Calculated properties

Q: What does PBEsol give for AlCo (space group C2/m)?
A: The density is 5.731 g/cm3, the average distance from each atom to its closest neighbor is 2.381 Å, the a-axis lattice constant is 11.64 Å, the unit-cell edge length b is 3.961 Å, the lattice constant c is 6.447 Å and the ∠(a, c) of the conventional cell is 123.1 deg.
In the lab, AlCo (Pm-3m) shows a density of 6.1 g/cm³.

Q: What does PET-MAD-S 1.6 (machine-learned potential) give for YScN₂ (space group P3m1) (-1% biaxial strain in the (0001) plane)?
A: The volume per atom is 12.8 A^3/atom.

Q: What does PBE+D3(BJ) give for HfTiN2Cl2 (space group Pmm2) (remark: doubtful)?
A: The static dielectric constant κ is 56.6.

Task: estimate the mBJ result for InAlO₃ (space group P6₃/mmc) (at 3 GPa).
Answer: calculated E_gap 4.42 eV

Q: What does r2SCAN give for CaN₂ (space group I4/mmm)?
A: The DOS within ~0.2 eV of E_F is 0.446 states/eV per atom and the ⟨v_F⟩ is 5.444 10⁵ m/s.

Q: What does HSEsol give for WC-type VN?
A: The calculated E_gap is 0.00 eV.
Experiment gives VN (NaCl type, Fm-3m) a band gap of 0 eV (a metal, no gap).

Task: estimate the r2SCAN+D3(BJ) result for Td-TaIrTe₄ (+1% biaxial strain in the (001) plane).
Answer: a-axis lattice constant 3.821 Å, unit-cell edge length b 12.68 Å, lattice constant c 13.19 Å, density 9.189 g/cm3, average distance from each atom to its closest neighbor 2.690 Å and min. Te–1NN distance 2.641 Å
In the lab, TaIrTe4 (layered orthorhombic Pmn2_1, Pmn21) shows a = 3.77 Å (on the paper's own axes).

Task: estimate the r2SCAN result for ZnN₄H₈Br₂ (space group C2/m) (+1% biaxial strain in the (001) plane).
Answer: electron effective mass m* 0.59 m_0

Task: estimate the MACE-MPA-0 (machine-learned potential) result for 19H-SiC (space group P3m1) (+4.5% uniaxial strain along [0001]).
Answer: energy difference ΔE with respect to the unstrained lattice 32.61 meV per atom and uniaxial stress σ (positive in tension) 21.22 GPa

Q: What does MACE-MPA-0 (machine-learned potential) give for ZrS₂O₆ (space group Pa3̄)?
A: The volume per atom is 17.3 A^3/atom.

Q: What does PET-OMAD-S (machine-learned potential) give for HfNbTi₂Si₄ (space group Pmmm)?
A: The shear modulus (VRH average) is 36.28 GPa and the modulus of elasticity (Hill average) is 100.1 GPa.

Q: What does PET-OMAD-S (machine-learned potential) give for ordered Sn₀.₇₅Si₀.₂₅C (space group P4̄3m)?
A: The volume per atom is 14.3 A^3/atom.

Q: What does PET-OMat-S (machine-learned potential) give for Sn₂Si₄C₅Ge (space group P3m1)?
A: The shear modulus (VRH average) is 78.93 GPa, the modulus of elasticity (Hill average) is 198.8 GPa, the elastic stiffness constant C11 is 244.8 GPa, the elastic stiffness constant C12 is 75.66 GPa, the elastic stiffness constant C13 is 76.62 GPa and the elastic stiffness constant C33 is 296.1 GPa.

Task: estimate the r2SCAN+D4 result for ordered NaCl₀.₈Br₀.₂ (space group R3̄m) (remark: doubtful: it includes the strain energy of another functional's geometry).
Answer: formation energy -2.09 eV per atom

Task: estimate the r2SCAN+rVV10 result for ZrPdSe₄ (space group P2/m) (-2.4% uniaxial strain along [001]).
Answer: DOS within ~0.2 eV of E_F 0.255 states/eV per atom

Q: What does PBEsol give for a 2D sheet of ordered GeS₀.₅Se₀.₅ (remark: doubtful)?
A: The unit-cell edge length b is 4.069 Å.